tetragonal Si₅C₃Ge₂ (space group I4̄m2), (001) in-plane biaxial strain of -3% by r2SCAN meta-GGA => volume per atom 13.5 Å³ per atom
Zr₂CIn MAX phase by r2SCAN meta-GGA => volume per atom 18.4 Å³ per atom
cubic Li₂RhAl (space group F4̄3m), under uniaxial strain of +3.6% in the [110] direction by DFT (PBEsol) => volume per atom 13.3 Å³ per atom; vs experiment: unstrained Li2RhAl (F-43m): volume = 13.57 Å³/atom (diffraction)
SnSiO4 (space group Cmmm) by SCAN => volume per atom 9.8 Å³ per atom
rutile-type CoF₂ by DFT (PBEsol) => volume per atom 11.4 Å³ per atom; vs experiment: volume = 11.68 Å³/atom (diffraction)
hexagonal Mg₇Sn (space group P6̄m2) by DFT (PBEsol) => volume per atom 22.5 Å³ per atom
monoclinic TaMo₇ (space group C2/m), at 8 GPa by EAM (force field) => volume per atom 15.4 Å³ per atom
MgS (space group P63mc), -3% biaxial strain in the (0001) plane by PET-MAD-S 1.6 (machine-learned potential) => volume per atom 21.9 Å³ per atom; vs experiment: unstrained MgS (Fm-3m): volume = 17.61 Å³/atom (diffraction)